Computed values

compound	space group	case	method	remark	electron work function [eV]	measured
Sn2Mo(0001) slab	P6_222, No. 180	12.3 Å thick film	DFT (PBEsol)	-	4.3	-
Ti	-	thin (0001)-oriented layer, approximately 9 Å thick	DFT (PBEsol)	-	4.5	-
Sn3Hg(0001) slab	P6_3/mmc, No. 194	8.2 Å thick film	DFT (PBEsol)	-	3.9	-
Ta3TiC3(11-20) slab	R3m, No. 160	7.7 Å thick film	r²SCAN+SOC	-	3.8	-
Ag2LiGe(1 1 0) slab	Fm-3m, No. 225	11.4 Å thick film	DFT (LDA)	-	4.5	-
Ta2N(10-10) slab	P-3m1, No. 164	8.1 Å thick film	DFT (r2SCAN)	-	4.1	-
RuCoAl4	R-3m	(11-20) surface, 6.1 Å film	DFT (PBEsol)	-	4.5	-
GaInLi3(11-20) slab	R3m, No. 160	11.5 Å thick film	DFT (PBEsol)	-	3.9	-
Al5Co	-	thin (001)-oriented layer, ~13 Å slab cut parallel to {111} of the cubic parent structure, with In occupying the outermost Al sites	DFT (PBEsol)	-	4.0	-
white tin (Sn)	-	(0 0 1) surface, 4.0 Å thick film	DFT (PBEsol)	doubtful	4.6	Sn (I41/amd): work function 4.42 eV
CoSi2	P4/mmm	(110) surface, 5.7 Å film	DFT (PBEsol)	-	4.9	CoSi2 (Fm-3m): work function 4.77 eV (photoemission in ultrahigh vacuum)
TaC	-	thin (001)-oriented layer, approximately 9 Å thick	DFT (r2SCAN)	-	3.4	-